First-principles data

ordered LiMgIn0.5Ga0.5O3 in #5 by SevenNet-l3i5 (machine-learned potential) -> transverse speed of sound in a polycrystal 4.142 km/s, elastic Debye temperature 637.6 K
Ni2Ag3 in R-3m by DFT-LDA -> density of states within about 0.2 eV of the Fermi level 0.889 states/eV per atom, spin polarisation near the Fermi level -35.89 %
Ag2SiSe3 in P21/c, -2.4% uniaxial strain along [010] by HSE -> lowest optical phonon at the zone centre (negative if imaginary) 19.37 cm⁻¹
MgAg2SiTe4 in I-42m, -3% biaxial strain in the (100) plane by B1WC -> calculated band gap 1.35 eV
Nb3O8W in #221, uniaxial strain ε = +1.6% along [111] by SevenNet-l3i5 (machine-learned potential) (remark: without LO-TO splitting) -> highest zone-center phonon 561 cm-1
Hf2Mo2V in #166, uniaxial strain ε = +1.2% along [11-20] by PET-OMAD-S (machine-learned potential) (remark: without LO-TO splitting) -> highest zone-center phonon 223 cm-1
AlPSeZn in #160 by PET-OMAD-S (machine-learned potential) (remark: without LO-TO splitting) -> highest zone-center phonon 435 cm-1
CN3Ta4 in #25 by LAK -> volume 11.2 Å³/atom
MgCd2S3 in P3m1, +3.6% biaxial strain in the (0001) plane, other dimensions held by GLLB-SC -> electron effective mass 0.21 m_e
Bi2K2PbSn in #156 by PET-OMat-S (machine-learned potential) -> formation energy -0.24 eV/atom
RbCsTl2BrCl3 in Pm by RS-DDH -> calculated smallest direct gap 5.495 eV
I2Mg2Se in #164 by r2SCAN+D3(BJ) -> electron effective mass 0.38 m_e
InMgSrZn in #160 by HSE -> volume 28.2 Å³/atom
CdZnGeSe4 in I-4, +2.4% uniaxial strain along [100] by GGA-PBEsol (remark: doubtful) -> mean electronic relative permittivity 8.703, long-wavelength refractive index (mean over directions) 2.950
YPd2Ge2 in I4/mmm, -0.5% uniaxial strain along [100] by r²SCAN -> volume 18.2 Å³/atom
ordered NaSn0.5Ge0.5Cl3 in #146, [1-100] axis strained by -1.5%, remaining dimensions unchanged by HSE -> calculated smallest direct gap 4.649 eV
ordered CuIn0.5Ga0.5Te2 in #82 by HSE -> calculated smallest direct gap 1.208 eV [measured: CuIn0.5Ga0.5Te2 (alloy, I-42d): band gap = 1.27 eV (film, optical absorption)]
Co2FeGa in #225, uniaxial strain ε = +1.5% along [111] by SCAN+rVV10 -> magnetic moment 1.27 μB/atom [measured: unstrained Co2FeGa (Fm-3m): saturation moment per atom = 1.29 μB (at 4.2 or 5 K)]
OSr3Y in #221 by GGA-PBEsol -> Poisson's ratio (Hill average) 0.296
Ag2ScSi2 in #139 by PET-OMat-S (machine-learned potential) -> lowest optical phonon at the zone centre (negative if imaginary) 84.65 cm⁻¹
alpha-ThSi2-type Ge2La, uniaxial strain ε = +1.5% along [001] by r²SCAN (remark: without LO-TO splitting) -> highest zone-center phonon 201 cm-1
COZr2 in #166, P = 2 GPa by MACE-MPA-0 (machine-learned potential) -> volume 12.6 Å³/atom
CHf2N3V2 in #123 by GGA-PBEsol -> lowest optical phonon at the zone centre (negative if imaginary) 113.1 cm⁻¹
CsCl3 in R-3m by HISS -> bulk modulus 10 GPa
MgZnSe2 in R-3m by SG4 -> formation energy -0.79 eV/atom
ordered In0.75Al0.25As0.5Sb0.5 in #35, uniaxial strain ε = +0.5% along [010] by BEEF-vdW -> calculated band gap 0.00 eV
B4W in #194 by DFT-LDA -> volume 8.1 Å³/atom
Li3Se2TaTe2 in #35 by HISS -> volume 33.9 Å³/atom
ordered CdS0.5Se0.5 in #8 by PET-OMat-S (machine-learned potential) -> formation energy -0.63 eV/atom
ordered In0.5Al0.5P0.5Sb0.5 in #26 by r²SCAN -> electron effective mass 0.16 m_e
MoTe2 in #187, (0001) plane strained biaxially by +2% by RS-DDH -> calculated smallest direct gap 1.240 eV [measured: unstrained MoTe2 (P63/mmc): smallest direct gap = 1.03 eV (room-temperature photoluminescence)]
CrPd2Zn in #69 by MACE-MPA-0 (machine-learned potential) -> volume 14.9 Å³/atom